Computed values

Crystal  Space group  Theory  Atomic volume [Å³/atom]  experiment
orthorhombic Bi₂Se₃  #70  r2SCAN+rVV10  31  Bi2Se3 (R-3m): volume = 28.38 Å³/atom (diffraction)
W5Al3  P-4m2  r2SCAN  15  -
monoclinic Sn₂AgAs₃  #9  r2SCAN+rVV10  27  -
BaAu2SnTe4  C2221  r2SCAN  35  -